DFT results

monoclinic Mn$_{3}$LiNaO$_{6}$ in #5 / PBE+U / maximum atom-resolved spin moment 3.804 μB
tetragonal Al$_{2}$CoRu in #123 / PBE / V/N 13 A^3/atom
tetragonal TiBaO$_{3}$, biaxially strained by +1% in the (001) plane / PBEsol / lattice strain Δd/d$_{0}$ of the (001) planes -1.143 %
zinc-blende BP in F-43m / PBEsol / calculated density 3.003 g cm⁻³ / average nearest-neighbour interatomic distance 1.958 Å / unit-cell parameter a 4.521 Å / minimum distance from B to any other atom 1.958 Å; vs expt.: density 2.9 g/cm³, a = 4.537 Å (zinc blende)
MgZn2O3 in P3m1 / r2SCAN (remark: doubtful) / reciprocal of the direction-averaged inverse hole effective mass 0.732 m₀
trigonal W$_{2}$Ta$_{2}$Se$_{5}$Te$_{3}$ in #156, biaxially strained by +4.5% in the (0001) plane / rev-vdW-DF2 / lattice strain Δd/d$_{0}$ of the (0001) planes -2.033 %
cubic BiAgRbCsCl$_{6}$ in #216 / MACE-MPA-0 (machine-learned potential) / V/N 33 A^3/atom
orthorhombic MoNb$_{3}$Se$_{8}$ in #25, ε$_{biax}$ = +3% in the (010) plane, all other strains zero / r2SCAN (remark: doubtful: it includes the strain energy of another functional's geometry) / E$_{strained}$ − E$_{unstrained}$ 1.981 meV atom⁻¹
orthorhombic Al$_{9}$TiTa$_{2}$ in #69 / PBE / E$_{form}$ -0.4 eV per atom
orthorhombic TaW$_{2}$Si$_{6}$ in #69 / PBE+rVV10L / V/N 14 A^3/atom
monoclinic TiSc$_{2}$SiO$_{7}$ in #8, uniaxial strain ε = -0.5% along [100] / PBEsol / V/N 12 A^3/atom
Ba1 Ca1 O6 Sn2 in P4/mmm / HSE06@PBE / computed direct gap E$_{g}$,dir 3.780 eV
orthorhombic AuKS in #63, uniaxial strain ε = -2.4% along [001] / AM05 / reciprocal of the direction-averaged inverse hole effective mass 0.880 m₀
hexagonal TiO$_{2}$ in #180 / LAK / computed E$_{gap}$ 4.1 eV; vs expt.: TiO2 (anatase, I41/amd): band gap 3.2 eV
cubic Si in #221 / LDA / bulk elastic modulus 109 GPa; vs expt.: Si (Fd-3m): bulk modulus 99 GPa (experimental reference value)
rhombohedral Bi$_{7}$Pt$_{4}$Sb in #146, shear strain of +1.8% between the [1$\bar{1}$00] and [11$\bar{2}$0] directions / SevenNet-l3i5 (machine-learned potential) / E$_{strained}$ − E$_{unstrained}$ 0.359 meV atom⁻¹ / tangential stress 0.245 GPa